DFT results

At the LDA level, Sc2SnAs (space group R-3m, rhombohedral) shows a near-Fermi-level density of states (DOS, window half-width ≈ 0.2 eV) of 0.368 states/eV per atom and a mean Fermi speed of 4.947 10⁵ m/s.
According to HSE12+SOC, HfIrCu (space group Cmcm, orthorhombic) ((010) in-plane biaxial strain of -1.6%) has a calculated bandgap energy of 0.00 eV.
At the r2SCAN+rVV10 level, L12 ZrIr3 (same cell size and shape as ZrPt3) shows a near-Fermi-level density of states (DOS, window half-width ≈ 0.2 eV) of 0.706 states/eV per atom and a mean Fermi speed of 4.919 10⁵ m/s.
According to rVV10, HfTiSe2Te2 (space group P-3m1) (+1.5% uniaxial strain along [11-20], other dimensions held) has a softest optical mode frequency at q = 0 (negative if unstable) of 25.04 1/cm.
According to PBEsol, HfZrZnIn (space group I4/mmm, tetragonal) has an aggregate compressional wave velocity VP of 4.300 km/s, a S-wave velocity of the polycrystalline material of 2.313 km/s and a θD from elastic constants of 286.8 K.
At the HSE06 level, Zr4N3 (space group R-3m, rhombohedral) shows an E_f of -1.64 eV atom⁻¹.
At the HSE06 level, ordered Ba0.5Sr0.5ZnSn (space group P-3m1, trigonal) shows a volume per atom of 30.1 A^3/atom.
At the PBEsol level, IrAg7 (space group Fm-3m) (-1.5% biaxial strain in the (001) plane) shows a volume per atom of 16.1 A^3/atom.
According to r2SCAN, ordered Al0.125In0.75Ga0.125N (space group P3m1, trigonal) has a volume per atom of 14.4 A^3/atom.
Experimentally, GeS2 (P21/c) has a formation enthalpy of -125 kJ/mol (at 298 K, by fluorine bomb calorimetry). According to MACE-MPA-0 (machine-learned potential), GeS2 (space group P4_2/nmc, tetragonal) (remark: doubtful: it includes the strain energy of another functional's geometry) has an E_f of -0.24 eV atom⁻¹.
According to HSE06, MgInIBrCl (space group Pmmm, orthorhombic) has a D_calc of 4.109 g/cm^3, a mean NN distance of 2.822 Å, a mean separation ⟨d⟩ between bromine and its 2 closest neighbors of 2.671 Å and a mean separation ⟨d⟩ between iodine and its 2 closest neighbors of 2.967 Å.
At the PBEsol level, MoMn2Pt (space group P4/mmm, tetragonal) shows a second-order elastic constant C12 of 211.9 GPa, a second-order elastic constant C13 of 203.9 GPa, a second-order elastic constant C33 of 386.2 GPa, a second-order elastic constant C44 of 204.3 GPa, a maximum local spin moment of 1.219 μB and a VRH Poisson's ratio of 0.268.